Computed values

compound; symmetry; system; experiment; theory; atomic volume [Å3/atom]
D022 vanadium trialuminide; I4/mmm; -; -; PBE; 14.7
TaAl; P3̄m1; -; -; PBEsol; 16.9
w-boron nitride; P6₃mc; -3.6% (101̄0) biaxial strain; unstrained BN (F-43m): volume 5.91 Å³/atom (diffraction); PBEsol; 5.5
GaAlP₂; P4̄m2; +2% (001) biaxial strain; -; SevenNet-0 (machine-learned potential); 21.2
NaAu₂; P6/mmm; -; NaAu2 (Fd-3m): volume 20.16 Å³/atom (diffraction); r2SCAN; 19.0
NaNbO2; P63/mmc; -; volume 11.01 Å³/atom (diffraction); PET-MAD-S 1.6 (machine-learned potential); 11.2
CdZn; Fd3̄m; -; -; PET-OMat-S (machine-learned potential); 19.5
AlN (aluminum nitride); -; -2% (0001) biaxial strain; unstrained AlN (P63mc): volume 10.43 Å³/atom (diffraction); PET-MAD-S 1.6+D3(BJ) (machine-learned potential); 10.0
Mg₃Bi₂ (magnesium bismuthide); C2/m; -; -; PBEsol; 27.5
GaAlN₂; P4/mmm; -1.2% (001) biaxial strain; -; PBE+D3; 8.8
α-boron; -; external pressure of 7.5 GPa; B (R-3m) at ambient pressure: volume 7.32 Å³/atom (diffraction); PBEsol; 6.9
AuSb₂ (gold diantimonide); Pa3̄; -; volume 24.60 Å³/atom (diffraction); r2SCAN; 25.4